When Mg7MnO8 (space group P4/mmm) (+1% uniaxial strain along [110]) is calculated with r2SCAN, the V/N is 10 A^3/atom. We ran PBEsol on In6GaAs7 (space group R3) and found that its V/N is 27 A^3/atom. When 1T-TiS2 (space group #164) is calculated with rev-vdW-DF2, the V/N is 19 A^3/atom. In experiments on it, the volume is 19.14 Å³/atom (diffraction). We ran rev-vdW-DF2 on Pt2TiSe3Te3 (space group #157) (+2.4% (0001) biaxial strain) and found that its V/N is 24 A^3/atom. When SnPtHf6 (space group #147) (+1.5% (0001) biaxial strain) is calculated with PET-OMat-S (machine-learned potential), the V/N is 21 A^3/atom. When SnSe2 (space group Pbcn) is calculated with rSCAN, the V/N is 30 A^3/atom. When SnSe2 (P-3m1) is measured, the volume is 25.73 Å³/atom (diffraction). When CuNiPdY3Si3 (space group #174) (+2.4% (0001) biaxial strain) is calculated with CHGNet 0.3.0 (machine-learned potential), the V/N is 18 A^3/atom. We ran PET-MAD-S 1.6 (machine-learned potential) on CaV2O6 (space group C2/m) and found that its V/N is 12 A^3/atom. When InAgPdCu (space group #25) is calculated with PBEsol, the V/N is 16 A^3/atom. We ran AM05 on Y2NiZn (space group P4/mmm) and found that its V/N is 20 A^3/atom. We ran PBEsol on FeCSi (space group #12) (without spin polarization) and found that its V/N is 9 A^3/atom. When In2C3N6 (space group C2/m) is calculated with MS0, the V/N is 12 A^3/atom. We ran r2SCAN on MnCdSe2 (space group #8) (+0.8% (001) biaxial strain) and found that its V/N is 27 A^3/atom. When Co5Ru2 (space group #166) is calculated with r2SCAN, the V/N is 12 A^3/atom. When CuNi4CoW2 (space group #123) is calculated with PBEsol, the V/N is 12 A^3/atom. We ran optPBE-vdW on PtSn2S6 (space group #12) (-0.5% (001) biaxial strain) and found that its V/N is 23 A^3/atom. We ran SevenNet-l3i5 (machine-learned potential) on Ni7Pt (space group #187) (-1.2% (0001) biaxial strain) and found that its V/N is 11 A^3/atom. We ran SevenNet-0 (machine-learned potential) on 2H-TaLiSe2 and found that its V/N is 18 A^3/atom. We ran PBEsol on Ga2In3P2Sb3 (space group #160) and found that its V/N is 29 A^3/atom. We ran PBEsol on InZnLa (space group #186) and found that its V/N is 25 A^3/atom. We ran HSE06 on TiLiTl2Cl6 (space group #164) and found that its V/N is 27 A^3/atom. When SrV2Al9 (space group P6/mmm) is calculated with r2SCAN, the V/N is 17 A^3/atom. We ran r2SCAN on Ni3Ir (space group #12) and found that its V/N is 12 A^3/atom. When Ni9Co2Fe (space group #123) (pressure: 4 GPa) is calculated with MACE-MPA-0 (machine-learned potential), the V/N is 11 A^3/atom.